DFT results

BaSrAg2P2 (P-3m1, #164), -3.6% biaxial (0001) strain at constant perpendicular cell length by PET-MAD-S 1.6 (machine-learned potential) (remark: without LO-TO splitting) -> highest phonon wavenumber at q = 0 (without LO–TO splitting) 276 cm^-1
RuSn2 (I4/mcm, #140), (110) in-plane biaxial strain of -2% by optB88-vdW -> N(E) within ~0.2 eV of EF 0.777 states/eV per atom, strain energy per atom 11.28 meV per atom, mean in-plane normal stress in the tension-positive convention -4.413 GPa
InGa2P2As (P1, #1) by OFR2 (remark: doubtful: it includes the strain energy of another functional's geometry) -> E_form -0.38 eV atom⁻¹
Li2LaGaO4 (I-42m, #121) by MACE-MPA-0 (machine-learned potential) -> bulk elastic modulus 106 GPa
Sn3Se2Te4 (P-3m1, #164), keeping the Zr3Se2Te4 lattice by rVV10 (remark: without LO-TO splitting) -> highest phonon wavenumber at q = 0 (without LO–TO splitting) 214 cm^-1
Na2BrI (R-3m, #166) by optB88-vdW -> lowest optical phonon frequency at Γ (imaginary shown as negative) 63.35 cm^-1
HgBe4S2Te3 (R3m, #160) by MACE-MPA-0 (machine-learned potential) (remark: doubtful: it relaxed to a cell whose proportions differ from the given one's by over 8%) -> E_form -0.39 eV atom⁻¹
ReIr3 (P6_3/mmc, #194) by r²SCAN -> ρ(300 K) 21.9 μΩ·cm
Na2CaSnBr6 (R3, #146) by GGA-PBEsol -> elastic constant C13 17.99 GPa, elastic constant C33 29.07 GPa, elastic constant C44 9.85 GPa, Poisson's ratio (Voigt–Reuss–Hill average) 0.348, longitudinal sound velocity vl (polycrystalline) 2.945 km/s, polycrystalline shear wave velocity 1.420 km/s
Cr6AlGaN2 (Fm-3m, #225) by optB88-vdW -> N(E) within ~0.2 eV of EF 1.063 states/eV per atom
magnesium cyanamide (R-3m, #166), (11-20) in-plane biaxial strain of +2% by r²SCAN -> volume 11.1 Å³ per atom
MgPbSe2 (Pmn2_1, #31) by GGA-PBEsol (remark: without LO-TO splitting) -> highest phonon wavenumber at q = 0 (without LO–TO splitting) 278 cm^-1
Nb5Cu (Cmmm, #65) by GGA-PBEsol -> volume 16.6 Å³ per atom
LiCuZnSnS2Se2 (P1, #1) by r²SCAN -> electron effective mass m* 0.18 m₀
SrCa2F6 (P-31m), -0.8% biaxial strain in the (0001) plane by MN15-L -> calculated minimum direct band gap 6.497 eV
Ca2HfZrSb4 (P2/m, #10) by PET-MAD-S 1.6 (machine-learned potential) -> bulk elastic modulus 57 GPa
In3N2P (P3m1, #156), uniaxial strain ∥ [11-20]: +3%, transverse dimensions constant by r²SCAN (remark: without LO-TO splitting) -> highest phonon wavenumber at q = 0 (without LO–TO splitting) 537 cm^-1
boron tribromide (P6_3/m, #176), 2 GPa by HSE06+D3 -> cell parameter a 6.218 Å, unit cell dimension c 6.511 Å, volumetric mass density 3.816 g/cm^3, mean nearest-neighbour (NN) spacing 1.886 Å, shortest bond length from B to its first coordination sphere 1.886 Å, maximum distance from B to its first-shell neighbors 1.886 Å [experiment: BBr3 (BCl3 type, P63/m) at ambient pressure: a = 6.406, c = 6.864 Å (90 K); BBr3 (hexagonal, P63/m) at ambient pressure: density = 3.41 g/cm³ (calculated from crystal structure)]
Zn2HgBiI3 (Pm, #6) by PET-OMAD-S (machine-learned potential) (remark: doubtful: it relaxed to a cell whose proportions differ from the given one's by over 8%) -> volume 38.4 Å³ per atom
V8Pt (I4/mmm, #139) by MACE-MPA-0 (machine-learned potential) -> elastic constant C44 54.00 GPa, Poisson's ratio (Voigt–Reuss–Hill average) 0.371, longitudinal sound velocity vl (polycrystalline) 5.948 km/s, polycrystalline shear wave velocity 2.692 km/s, elastic-constant Debye temperature TD 378.9 K
A15 V3Ge (Pm-3n, #223), uniaxial [110] strain of -2.4% by PBEsol+DMFT -> maximum long-time d-shell magnetic moment in the paramagnetic phase 0.307 μB, largest instantaneous d-shell moment m_inst 1.889 μB, mass enhancement m*/m 1.321
Ta3S2 (I4/mmm, #139) by rev-vdW-DF2 -> volume 17.1 Å³ per atom [experiment: Ta3S2 (Aem2): volume = 18.05 Å³/atom (diffraction)]
PtAgCu (P3m1, #156) by SevenNet-l3i5 (machine-learned potential) (remark: without LO-TO splitting) -> highest phonon wavenumber at q = 0 (without LO–TO splitting) 210 cm^-1
Mg4STe3 (Cm) by sX-LDA -> calculated energy gap 2.20 eV